Calculated properties

Sr2LuBiO6 (space group P21/c), (010) surface, 5.9 Å film / r2SCAN+D4 / theoretical direct gap E$_{g}$,dir: 1.492 eV
RbSb$_{2}$Se$_{4}$ (space group P$\bar{1}$) / HSE06 / theoretical direct gap E$_{g}$,dir: 2.259 eV
ordered In$_{0.6}$Al$_{0.4}$P(010) slab (space group Cm), t$_{film}$ = 8.1 Å / r2SCAN+D4 / theoretical direct gap E$_{g}$,dir: 1.972 eV [measured: In0.6Al0.4P (alloy, P63mc): band gap 2.23 eV (nanostructure, 300 K, photoluminescence)]
KCuTe (space group P6$_{3}$/mmc) / HSE06 / theoretical direct gap E$_{g}$,dir: 1.598 eV
MgCdSeTe (space group R3m), (11-20) surface, 4.4 Å film / GW (G0W0@PBEsol) / theoretical direct gap E$_{g}$,dir: 4.442 eV
YAuO2 (space group P63/mmc), (10-10) surface, 9.2 Å film / r2SCAN / theoretical direct gap E$_{g}$,dir: 3.085 eV
Ac$_{2}$SiBr$_{2}$ (space group P$\bar{3}$m1), 2D form, 3-layer stack / HSE06+D3(BJ) / theoretical direct gap E$_{g}$,dir: 0.902 eV
TiGeO$_{4}$(100) slab (space group I$\bar{4}$m2), t$_{film}$ = 3.7 Å / r2SCAN / theoretical direct gap E$_{g}$,dir: 4.447 eV
ordered SnS$_{0.5}$Se$_{1.5}$ (space group Cm) / LDA / theoretical direct gap E$_{g}$,dir: 0.796 eV
(110) monoclinic Pb3SSeTe surface (space group C2/m, No. 12), 12.4 Å thick / HISS / theoretical direct gap E$_{g}$,dir: 1.604 eV
ordered Ga$_{0.25}$Al$_{0.75}$P$_{0.25}$Sb$_{0.75}$(11$\bar{2}$0) slab (space group R3m), t$_{film}$ = 10.6 Å / r2SCAN / theoretical direct gap E$_{g}$,dir: 1.131 eV
K$_{3}$NbO$_{2}$S$_{2}$ (space group Fmm2) / HISS / theoretical direct gap E$_{g}$,dir: 4.960 eV / hole effective mass m$_{h}$* harmonically averaged over directions: 1.993 m_e